Simulation summary

- GaS, sheet: PBE+D3 ionization potential 6.10 eV
- LaYAl2O6 [R-3], 2/2 SL: BLYP volume 11.2 Å^3/atom
- BNbO4 [I41/amd]: PBE0@PBE calculated band gap Eg 5.54 eV
- Be4CuCd [F-43m]: DFT (PBE) heat of formation 0.06 eV atom⁻¹
- CdZnSeS [P3m1]: DFT (PBE) (remark: doubtful: it includes the strain energy of another functional's geometry) heat of formation -0.65 eV atom⁻¹
- PdNiTe2Se2 [P2/m], 1/1 SL: DFT (r2SCAN) DOS near EF (about ±0.4 eV) 0.446 states/eV per atom
- ordered In0.5Ga0.5S, two-dimensional (2D) nanosheet: r2SCAN+D3(BJ) (remark: doubtful: it includes the strain energy of another functional's geometry) heat of formation -0.71 eV atom⁻¹
- ThNCl [P4/nmm]: PET-MAD-S 1.6 (machine-learned potential) c44 32.63 GPa, polycrystalline Poisson's ratio ν (Hill average) 0.268, longitudinal wave speed cL in a polycrystal 4.219 km/s, vt (polycrystal) 2.376 km/s, Debye temperature from elastic constants 292.2 K
- TaNbW2S4Se4 [Pm], 1/1 SL: rev-vdW-DF2 (remark: doubtful: it includes the strain energy of another functional's geometry) heat of formation -0.88 eV atom⁻¹
- HfSSe [P3m1]: rev-vdW-DF2 c44 12.52 GPa
- AgCu3Ni2AlSn [Pmm2], 1/1 SL: SevenNet-l3i5 (machine-learned potential) heat of formation -0.12 eV atom⁻¹
- HfZrSiGeO8 [P2], 2 + 2 superlattice: DFT (PBE) (remark: doubtful) electron effective mass 2.02 m₀
- Ga4AsPSb2 [P-4m2], 1 + 1 superlattice: DFT (PBE) (remark: doubtful) c44 41.01 GPa, polycrystalline Poisson's ratio ν (Hill average) 0.273, empirically predicted hardness HV 4.366 GPa, longitudinal wave speed cL in a polycrystal 4.296 km/s, vt (polycrystal) 2.401 km/s, Debye temperature from elastic constants 268.6 K
- FeBr2, two-dimensional (2D) nanosheet: DFT-LDA (remark: doubtful: it includes the strain energy of another functional's geometry) heat of formation -0.58 eV atom⁻¹
- CsRbSn2Br6 [P4/mmm], 2/2 SL: DFT (PBE) hole effective mass (harmonic mean over directions) 0.069 m₀
- FeCoPt2Pd2Ni2 [Pmmm], 2/2 SL: DFT (PBE) mean interatomic distance between cobalt and its 12 nearest neighbouring atoms 2.673 angstrom
- BiSbTe3, two-dimensional (2D) nanosheet, 2L, θ = 0°, Te aligned over a deeper Te atom: PBE+D3(BJ) adhesion energy between the two layers 0.459 J/m²
- AgAuCuIn [Pmm2], 1/1 SL: MACE-MPA-0 (machine-learned potential) bulk elastic modulus 83 GPa
- MoVSe4 [P-6m2]: DFT-LDA magnetic moment per atom 0.11 μB/atom
- FeCoB2 [Pbcm], 2/2 SL: DFT (PBE) (remark: not the ground state) DOS near EF (about ±0.4 eV) 0.702 states/eV per atom, electron spin polarization in an energy window around EF -38.71 %, max. atomic spin moment ms 1.019 μB
- CdI2, two-dimensional (2D) nanosheet, 180°-twisted bilayer, I-on-I stacking: DFT (PBE) ionization potential 6.25 eV
- MnFeNi [I4mm]: MEAM (force field) volume 11.8 Å^3/atom
- WSTe [R3m]: PBE+D3(BJ) volume 20.3 Å^3/atom
- Sb2SSeTe, sheet, two layers, parallel, Te over S: PET-OMAD-S+D3(BJ) (machine-learned potential) adhesion energy between the two layers 0.412 J/m²
- K4BrClI2 [P21/m], 2/2 SL: PET-OMAD-S+D3(BJ) (machine-learned potential) heat of formation -1.89 eV atom⁻¹
- SrBaHfZrO6 [P4/mmm], 2/2 SL: DFT (r2SCAN) calculated band gap Eg 3.89 eV
- MnRuO3 [R3c]: DFT (PBE) lattice parameter a 5.007 angstrom, c 14.28 angstrom, ρ_calc 6.554 g/cc, mean nearest-neighbour distance 1.962 angstrom, mean interatomic distance between manganese and its 6 nearest neighbouring atoms 2.027 angstrom
- AgAlTe2 [P3m1]: DFT (PBEsol) DOS near EF (about ±0.4 eV) 0.227 states/eV per atom
- YNbO4 [P2/c]: DFT (PBEsol) hole effective mass (harmonic mean over directions) 1.732 m₀
- GaBNAs [P3m1]: DFT (PBEsol) volume 12.7 Å^3/atom
- Pd: DFT (PBE) direction-averaged Drude plasma frequency 7.031 eV, product of resistivity and electron mean free path, averaged over directions 4.332 10⁻¹⁶ Ω m²; vs experiment: plasma energy = 5.46 eV (Drude fit by eye to infrared optical constants)
- Cu2Co2N [P4/mmm]: rSCAN (remark: doubtful: it includes the strain energy of another functional's geometry) heat of formation 0.29 eV atom⁻¹